Mo6GaSb (Pm-3); PET-OMAD-S (machine-learned potential); volume: 15 Å³/atom
TiO2 (P3221), +2.4% biaxial strain in the (0001) plane; r2SCAN; mean electron mass: 1.19 m_e; vs measured: unstrained TiO2 (anatase, I41/amd): electron mass 1 m_e (smallest effective mass, slightly oxygen-deficient)
TaHfW2N4 (Pmm2), Pmm2 order with 67% unlike pairs; PBEsol; volume: 11 Å³/atom
Al₄AgPd (P4/mmm); PET-OMat-S (machine-learned potential); volume: 18 Å³/atom
AgLi₅Cl₆ (P-3m1); r2SCAN (remark: doubtful: it includes the strain energy of another functional's geometry); energy of formation: -1.8 eV/atom
TaWAs2 (Pmm2), -1.5% uniaxial strain along [001]; BLYP; density of states within about 0.2 eV of the Fermi level: 0.397 states/eV per atom; mean Fermi velocity: 4.529 10⁵ m/s
SnMgO₂ (P4mm); HSE06+D3(BJ); calculated band gap: 2.3 eV
Ba4HfZr3O12 (Im-3m); r²SCAN+rVV10; calculated band gap: 3.8 eV
zinc-blende CdTe, +1% uniaxial deformation along [001]; PBE; volume: 36 Å³/atom; vs measured: unstrained CdTe (F-43m): volume 34.01 Å³/atom (diffraction)
GaInSb₂ (P3m1), -2% (0001) biaxial strain; CHGNet 0.3.0 (machine-learned potential); volume: 33 Å³/atom
D022 Al₃V (I4/mmm), +3.6% biaxial strain parallel to (001), zero out-of-plane strain; PET-MAD-S 1.6 (machine-learned potential); lowest optical phonon at the zone centre (negative if imaginary): 239.3 cm⁻¹
Sn₂Ag₃Pd₃ (R-3m); PET-OMat-S (machine-learned potential); energy of formation: -0.3 eV/atom
SnV₃Nb₃Ge (Pmm2); PBE; longest distance from Sn to its first shell of neighbours: 2.906 Å
Pb₇SeTe₆ (C2/m), +1.6% biaxial strain parallel to (001), zero out-of-plane strain; PBEsol; energy relative to the unstrained cell: 5.295 meV/atom; mean in-plane stress, positive in tension: 1.581 GPa
GeSiO4 (F-43m); PBE; shear modulus (Hill average): 40.68 GPa; Young's modulus (Hill average): 110.2 GPa; elastic constant C11: 154.8 GPa; elastic constant C12: 112.4 GPa; elastic constant C44: 62.87 GPa
LuLaGeI₂, isolated sheet, +2.4% in-plane biaxial strain; PET-MAD-S 1.6+D3(BJ) (machine-learned potential); energy relative to the unstrained cell: 7.884 meV/atom; mean in-plane stress, positive in tension: 1.665 N/m